Stillinger-Weber (force field) predicts that wurtzite ZnS (+0.75% equibiaxial strain in (0001)) (remark: without LO-TO splitting) has a highest zone-center phonon of 471 cm-1. In the lab, unstrained ZnS (F-43m) shows a highest zone-centre phonon of 276.9 cm⁻¹ (inelastic neutron scattering at room temperature).
PET-OMAD-S (machine-learned potential) predicts that cubic ZrAl3 has a shear modulus (Hill average) of 58.13 GPa, a Young's modulus (Hill average) of 145.0 GPa, an elastic constant C11 of 154.5 GPa, an elastic constant C12 of 65.89 GPa, an elastic constant C44 of 69.73 GPa and a Poisson's ratio (Hill average) of 0.247. In experiments on ZrAl3 (I4/mmm), the Poisson's ratio is 0.19 (single crystal). In experiments on ZrAl3 (phase not stated), the Young's modulus is 196 GPa (phase of the measured sample not explicitly stated).
PET-OMAD-S (machine-learned potential) gives LiPd in P-6m2 a bulk modulus of 92 GPa.
PET-OMAD-S (machine-learned potential) gives zinc-blende InSb in F-43m (at 2 GPa) a shear modulus (Hill average) of 22.03 GPa, a Young's modulus (Hill average) of 57.19 GPa, an elastic constant C11 of 65.71 GPa, an elastic constant C12 of 37.99 GPa, an elastic constant C44 of 30.05 GPa and a Poisson's ratio (Hill average) of 0.298. Experiment gives InSb (F-43m) at ambient pressure a C12 of 35.31 GPa and a Poisson's ratio of 0.298 (isotropic average of measured elastic constants). Experiment gives InSb (ZnS type, F-43m) at ambient pressure a C44 of 30.2 GPa (single crystal, adiabatic). Experiment gives InSb (zinc blende, F-43m) at ambient pressure a C11 of 69.18 GPa. Experiment gives InSb (zincblende, F-43m) at ambient pressure a shear modulus of 24.2 GPa (isotropic polycrystal average) and a Young's modulus of 61.9 GPa (isotropic polycrystal average).